Formula; Symmetry; System; experimental value; Theory; Remark; Result
Pb3Sn3SeS5; Cm, monoclinic; -1.5% biaxial strain in the (100) plane; -; HSE06 hybrid DFT; without LO-TO splitting; highest Γ-point phonon frequency 240 cm⁻¹
ZnScSe2; P4/mmm, tetragonal; -; -; DFT (PBEsol); -; "density of electronic states g(E) within roughly 0.2 eV on either side of the Fermi level 0.411 states/eV per atom; average Fermi velocity 6.415 10⁵ m/s; G_Hill 31.84 GPa; E_VRH 84.27 GPa; elastic stiffness c11 138.5 GPa; elastic stiffness c12 61.13 GPa"
Pt2CuZn; I4/mmm; -; -; r2SCAN meta-GGA; -; "300 K lattice-scattering resistivity in the basal plane 4.042 uOhm cm; phonon resistivity ρph parallel to c at T = 300 K 3.319 uOhm cm; electron-phonon mass enhancement parameter λ 0.176; electron mean free path λ (300 K) 25.61 nm"
Au2HPS4; P1, triclinic; -; -; PET-MAD-S 1.6 (machine-learned potential); -; cell volume per atom 24.4 Å³ per atom
BeMgSe2; P-4m2, tetragonal; -; -; DFT (PBEsol); -; cell volume per atom 21.2 Å³ per atom
Ca2HfS4; I4/mmm, tetragonal; -; -; DFT (PBEsol); -; cell volume per atom 23.8 Å³ per atom
ordered Hf0.6Zr0.4S1.2Se0.8; P3m1, trigonal; -; -; r²SCAN+D3(BJ); -; enthalpy of formation -1.75 eV/atom
ordered Zn0.5Cd0.5Se; Cm, monoclinic; -; Zn0.5Cd0.5Se (alloy, F-43m): band gap 2.1 eV (experimental value quoted from Adachi's 2009 compilation); sX-LDA; -; calculated electronic band gap 1.75 eV
Ta2V3Fe; R-3m; -; -; r2SCAN meta-GGA; -; lowest optical phonon frequency at Γ (imaginary shown as negative) 141.8 cm⁻¹
AgAlC4N4; P-43m, cubic; -; -; WC; -; cell volume per atom 23.2 Å³ per atom
ordered Cd0.5Mg0.5S0.25Te0.5Se0.25; Amm2, orthorhombic; -; -; HSE06 hybrid DFT; doubtful: it includes the strain energy of another functional's geometry; ΔE_mix vs. Amm2 Cd2Mg2SSe3 and Amm2 Cd2Mg2STe3 4.456 meV/atom
ZnGaAsS; R3m, rhombohedral; -; -; HSE06 hybrid DFT; -; calculated lowest direct band-gap energy E_dir 1.947 eV
ordered In0.5Ga0.5Te; P3m1, trigonal; +2.4% biaxial strain in the (0001) plane; -; r²SCAN+D3(BJ); without LO-TO splitting; highest Γ-point phonon frequency 241 cm⁻¹
MoNbNi; Ima2, orthorhombic; -; -; vdW-DF3-opt2; -; calculated electronic band gap 0.00 eV
Sc2RuIr; P4/mmm, tetragonal; -; -; PET-OMAD-S (machine-learned potential); -; cell volume per atom 16.0 Å³ per atom
SrAl2P2; P6_3/mmc, hexagonal; -; -; r2SCAN meta-GGA; -; enthalpy of formation -0.86 eV/atom